orthorhombic NiMgSiO₄ (space group Pnma) / r2SCAN+U / magnetic moment 0.00 μB/atom
rhombohedral RhNiO₃ (space group R3c) / r2SCAN meta-GGA / formation energy -1.02 eV/atom
monoclinic SnZrO₃ (space group P2₁/c) / r2SCAN meta-GGA / bulk modulus 40 GPa
rhombohedral BiTlO₃ (space group R3̄) / vdW-DF3-opt2 / density 8.11 g/cm³ / energy above competing phases 156 meV/atom
rhombohedral Al₃Ga₃₅CdN₃₉ (space group R3) / r2SCAN meta-GGA (remark: the magnetic order is undecided) / magnetic moment 0.01 μB/atom
NaSrCaSiO4F (space group Fmmm) / r2SCAN meta-GGA / formation energy -3.24 eV/atom
monoclinic MoIn₂₃As₈Te₂₄ (space group Cm) / r2SCAN+rVV10 / formation energy -0.35 eV/atom
Co4GeB (space group Pnma), (001) surface, no spin / r2SCAN meta-GGA / work function 4.73 eV
SrGaSbO (space group Pnma) / r2SCAN+rVV10 / bulk modulus 46 GPa
β-cadmium diphosphide / HSE06 hybrid DFT / calculated band gap 2.13 eV [observed: band gap 2.02 eV (single crystal, 293 K)]
Ba2ZnUO6 (space group Fm-3m) / HSE06 hybrid DFT / calculated band gap 3.73 eV
Hg3(BF4)2ClF3 (space group R-3) / HSE06+D3 / calculated band gap 3.90 eV
orthorhombic CuReO₄ (copper(I) perrhenate) (space group Pnma) / r2SCAN meta-GGA / density 6.25 g/cm³ / energy above competing phases 9 meV/atom / cohesive energy 5.23 eV/atom [observed: CuReO4 (phase not stated): density 5.7 g/cm³]
rhombohedral BiCa₂I (space group R3̄m) / r2SCAN+rVV10 / calculated least direct gap 1.60 eV
tetragonal AlCu₄Ni₄ (space group I4/mmm), (301) facet / RPBE / adsorption energy of H by RPBE -0.45 eV / adsorption energy of OH by RPBE -0.20 eV / adsorption energy of H less that of OH by RPBE -0.25 eV
orthorhombic RhSc₃S₆ (space group Fdd2) / r2SCAN+rVV10 / shear modulus 39 GPa / Young's modulus 97 GPa